Calculated properties

Formula & Symmetry & System & Method & Result & experimental value \\
\hline
chalcopyrite-type NaPN2 & - & - & DFT (r2SCAN) & rigidity modulus 93 GPa; modulus of elasticity 229 GPa & - \\
Lu6Ge4O17 & P2/c, No. 13 & - & DFT (r2SCAN) & mass per unit volume 7.31 g cm⁻³; E_compound − E_competing phases 14 meV atom⁻¹; crystal binding energy relative to isolated atoms 6.34 eV/atom & - \\
RuV2B2(041) surface & Cmmm, No. 65 & - & DFT (r2SCAN) & E_vac − E_F 4.80 eV & - \\
CeN & Fm-3m, No. 225 & - & the RPA on the bulk modulus (on r2SCAN's orbitals) & B_0 (RPA) 173 GPa & bulk modulus = 135.2 GPa (powder, angle-dispersive synchrotron XRD in diamond anvil cell) \\
η-Fe5Si3 & - & - & DFT (r2SCAN) & formation energy per atom -0.24 eV/atom & formation enthalpy = -245 kJ/mol (298 K) \\
Fe3MnTi2(10-12) surface & P6_3/mmc, No. 194 & - & DFT (r2SCAN) & E_surf 2.53 J/m^2 & - \\
Sn2CuBa & Cmcm, No. 63 & - & DFT (r2SCAN) & magnetic moment 0.00 μB/atom & - \\
VMn2Ge & Fm-3m, No. 225 & - & DFT (r2SCAN) & magnetic moment 1.23 μB/atom & - \\
Sc2Sr2O5 & Ima2, No. 46 & - & hybrid DFT (HSE06) & theoretical E_gap 4.71 eV & - \\
half-Heusler RuVSb & - & - & the RPA on a second structure type (on r2SCAN's orbitals) & RPA total energy of the ZrBeSi-type polymorph relative to this structure 494 meV atom⁻¹; unsigned energy difference vs. the ZrBeSi-type structure (RPA) 494 meV atom⁻¹ & - \\
Ni7Ge4(112) surface & Imm2, No. 44 & spin-paired calculation & DFT (r2SCAN) & E_surf 1.41 J/m^2 & - \\
Pt4SeS3(114) surface & P-4m2, No. 115 & - & DFT (r2SCAN) & E_surf 1.04 J/m^2 & - \\
KH2AsO4 & Fdd2 & - & DFT (r2SCAN) & atomic volume 13.1 A^3/atom & - \\
AlGaZnS4(101) surface & I-4, No. 82 & - & DFT (r2SCAN) & E_surf 0.73 J/m^2 & - \\
Al2Pd2Ce & P4/nmm, No. 129 & - & DFT (r2SCAN) & atomic volume 19.3 A^3/atom & volume = 19.09 Å³/atom (293 K, diffraction) \\
Zr5As2Te4 & C2/m, No. 12 & - & r2SCAN+rVV10 & bulk modulus 77 GPa & - \\
C4S2F12 & P21/c & (10-2) surface & r2SCAN+D4 & E_surf 0.09 J/m^2 & - \\
LiCs2Sb & Cmcm, No. 63 & - & hybrid DFT (HSE06) & theoretical lowest direct bandgap 1.57 eV & - \\
CoCaB(001) surface & P4/nmm, No. 129 & spin-paired calculation & r2SCAN+rVV10 & E_surf 0.66 J/m^2 & - \\
olivine-type SnCa2S4 & - & - & G0W0 with spin-orbit coupling & theoretical E_gap 4.16 eV & SnCa2S4 (orthorhombic): band gap = 2.32 eV \\
In2Ti5Sb & Fmmm, No. 69 & - & r2SCAN+rVV10 & mass per unit volume 6.51 g cm⁻³; E_compound − E_competing phases 18 meV atom⁻¹; crystal binding energy relative to isolated atoms 4.44 eV/atom; density of states at the Fermi energy 0.51 per eV per atom & - \\
SrMn4O8 & C2/m & - & DFT (r2SCAN) & bulk modulus 81 GPa & - \\
NbYGe & P4/nmm, No. 129 & - & r2SCAN, harmonic & lowest zone-center optical phonon frequency from r2SCAN (imaginary modes shown as negative) 115 cm⁻¹; highest zone-centre mode frequency from r²SCAN, neglecting LO–TO splitting 260 cm⁻¹; lowest wavenumber of the cell-doubling phonons calculated with r2SCAN (negative if imaginary) 55 cm⁻¹; largest imaginary phonon frequency (r2SCAN, given as negative, 0 if none) 0 cm⁻¹; highest r2SCAN phonon frequency 260 cm⁻¹; r²SCAN mean phonon frequency 167 cm⁻¹ & - \\
SrCa2N2 & P-3m1 & - & r2SCAN+rVV10 & formation energy per atom -0.88 eV/atom & - \\
CdNi & Fd-3m, No. 227 & - & DFT (r2SCAN) & rigidity modulus 42 GPa; modulus of elasticity 112 GPa & - \\
Al5AgS8 & F-43m, No. 216 & - & AFQMC on the volume (with the RPA's size correction) & AFQMC bulk modulus 93.8 GPa; AFQMC equilibrium volume 18.35 A^3/atom; auxiliary-field quantum Monte Carlo correction to the volume -0.9 % & - \\
K2HgSnS4 & I-42m & (100) surface & DFT (r2SCAN) & E_surf 0.24 J/m^2 & - \\
Li3Cu13 & Amm2 & - & DFT (r2SCAN) & mass of S taken up in step 1 relative to initial sample mass 5.7 % & - \\
Mn2ScB(041) surface & Cmcm, No. 63 & - & DFT (r2SCAN) & E_surf 1.81 J/m^2 & - \\
BiAg3Te4 & C2/m, No. 12 & - & r2SCAN+rVV10 & formation energy per atom -0.09 eV/atom & - \\
Fe2BaO4 & Cmc2_1, No. 36 & transition: Néel & HSE06 fit to orders, Monte Carlo & T_N from exchange constants fitted to HSE06 energies of spin configurations 740 K & Néel temperature = 880 K (orthorhombic) \\
Mn3Mo3B8 & Pmm2, No. 25 & - & DFT (r2SCAN) & largest local moment 3.00 μ_B; spontaneous magnetization 0.00 T; Fermi-level spin polarization magnitude 0.00 %; energetic preference for ferromagnetism over the lowest-lying alternative ordering -12 meV per magnetic atom & - \\